| compound | space group | case | expt. | theory | remark | result |
|---|---|---|---|---|---|---|
| YSc5WO12 | P1 | - | - | HSE06 hybrid DFT | - | average volume per atom 12 Å³ per atom |
| Rb3TeO3F3 | R3 | - | - | r2SCAN meta-GGA | - | lowest Γ-point phonon frequency excluding acoustic modes (imaginary reported as negative) 47.89 cm-1; mean high-frequency relative permittivity 2.391; polarization-averaged long-wavelength refractive index 1.546; optical anisotropy Δn (ne − no) -0.013 |
| Au2GaBS4 | I-4 | - | - | mTASK | - | harmonic average of the effective mass of holes over crystal directions 0.807 m0 |
| Al2STe2 | Imm2 | - | - | HSE06 hybrid DFT | without LO-TO splitting | highest optical phonon frequency at Γ 476 cm-1 |
| LuTaAs2 | P63/mmc | - | - | HSE06 hybrid DFT | - | lowest Γ-point phonon frequency excluding acoustic modes (imaginary reported as negative) 64.75 cm-1 |
| Cs2MoF5 | P4/mmm | ε_biax = -1.5% in the (001) plane | - | r2SCAN+D3(BJ)-ATM | not the ground state | magnetization M 0.4 μB/atom |
| monoclinic wolframite ScNbO4 | - | - | - | DFT (PBEsol) | - | average volume per atom 12 Å³ per atom |
| WTiS2Se2 | R3m | - | - | SCAN+rVV10 | - | average volume per atom 20 Å³ per atom |
| corundum-type Ti2O3 | R-3c | - | formation enthalpy -1521 kJ/mol (298 K, Kubaschewski thermochemical tables) | r2SCAN+rVV10 | - | E_f -3.2 eV per atom |
| ScGa4N5 | I-4m2 | - | - | MS0 | - | conduction-band effective mass 0.20 m0 |
| CsIrTe2 | P63/mmc | - | - | PET-MAD-S 1.6 (machine-learned potential) | - | single-crystal elastic constant C44 20.56 GPa; νH 0.281; aggregate compressional wave velocity VP 3.074 km s⁻¹; polycrystalline shear wave velocity 1.698 km s⁻¹; Debye characteristic temperature from elastic data 179.1 K |
| ScMoV4 | F-43m | fixed ScMoCr4 cell | - | r2SCAN+rVV10 | - | average DOS within approximately ±0.2 eV of the Fermi level 1.650 states/eV per atom |
| SrBaCu2As2 | P-3m1 | - | - | BEEF-vdW | - | average DOS within approximately ±0.2 eV of the Fermi level 0.086 states/eV per atom |
| ZnAl4Si | I41/amd | - | - | r2SCAN meta-GGA | - | average DOS within approximately ±0.4 eV of the Fermi level 0.359 states/eV per atom |
| Pd2Cl5F3 | Cm | - | - | r2SCAN meta-GGA | without LO-TO splitting | highest optical phonon frequency at Γ 623 cm-1 |
| BaGa2Se2Te2 | Cccm | - | - | r2SCAN+SOC | - | average volume per atom 33 Å³ per atom |
| ilmenite-type ZnSiO3 | R-3 | at 10 GPa | - | r2SCAN+D3(BJ) | without LO-TO splitting | highest optical phonon frequency at Γ 838 cm-1 |
| In3P2As | C222 | - | - | r2SCAN meta-GGA | without LO-TO splitting | highest optical phonon frequency at Γ 324 cm-1 |
| RbCu3O2 | P-3m1 | - | - | WC | doubtful: it includes the strain energy of another functional's geometry | E_f -0.7 eV per atom |
| orthorhombic V2O5 | Pmmn | - | highest zone-centre phonon 996 cm⁻¹ (layered V2O5 (PDF 41-1426), powder, operando Raman spectroscopy) | DFT (PBEsol) | without LO-TO splitting | highest optical phonon frequency at Γ 1034 cm-1 |
| ScRhNiZn | F-43m | - | - | r2SCAN meta-GGA | - | avg. Fermi velocity vF 3.447 10⁵ m/s; directionally averaged bare plasma frequency 3.756 eV; direction-averaged ρλ 13.56 10⁻¹⁶ Ω m² |
| Si10GeC | Cm | - | - | PET-OMat-S (machine-learned potential) | - | VRH shear modulus G 60.05 GPa; aggregate Young's modulus Y (VRH) 147.5 GPa; largest normal-mode wavenumber at the simulation cell's Brillouin-zone center 673.1 cm-1; mixing energy relative to Si5C and Si5Ge in the P3m1 structure -2.615 meV per atom; νH 0.228; Vickers hardness HV from an empirical formula 9.068 GPa |
| GaCl3 | P-1 | - | density 2.47 g/cm³ (triclinic) | r2SCAN+D3(BJ) | - | D_calc 2.526 g/cm³; mean nearest-neighbour (NN) spacing 2.160 Å; maximum first-shell bond length around gallium 2.304 Å |
| Ca2SeH2 | I4/mmm | - | - | DFT (PBEsol) | - | static dielectric constant 14 |
| LaSc2H3At6 | Cm | - | - | r2SCAN+D3(BJ) | doubtful | conduction-band effective mass 1.34 m0 |
| Zr3V3SiAs2 | P-62m | - | - | DFT (PBEsol) | - | E_f -0.8 eV per atom |
| Be2ZnCdSe4 | Pc | - | - | B3LYP | doubtful: it includes the strain energy of another functional's geometry | mixing energy relative to BeZnSe2 and BeCdSe2 in the Pna21 structure 6.333 meV per atom |
| In2AlGaTe4 | C2 | - | - | DFT (PBEsol) | - | ⟨d⟩ from the Te site to its 2 NNs 2.646 Å |
| SiSSe | Ima2 | - | SiSSe (phase not stated): density 2.63 g/cm³ (orthorhombic, shock-synthesised) | r2SCAN+D3(BJ) | - | D_calc 2.924 g/cm³; mean nearest-neighbour (NN) spacing 2.182 Å; a-axis lattice constant 5.659 Å; cell parameter along the b axis 9.810 Å; c-axis length 5.693 Å; minimum pair distance r_min around Si sites 2.137 Å |
| SiGeTe2I2 | P-1 | - | - | rVV10 | doubtful: it relaxed to a cell whose proportions differ from the given one's by over 8% | VRH shear modulus G 9.80 GPa; aggregate Young's modulus Y (VRH) 25.30 GPa; largest normal-mode wavenumber at the simulation cell's Brillouin-zone center 375.2 cm-1; mixing energy relative to SiTeI and GeTeI in the C2/m structure 3.299 meV per atom; νH 0.291 |
| Sr4NiPtCu2P4 | Imm2 | - | - | r2SCAN meta-GGA | - | average volume per atom 21 Å³ per atom |
| Ti2MoRu | Fm-3m | - | - | DFT (PBEsol) | without LO-TO splitting | highest optical phonon frequency at Γ 275 cm-1 |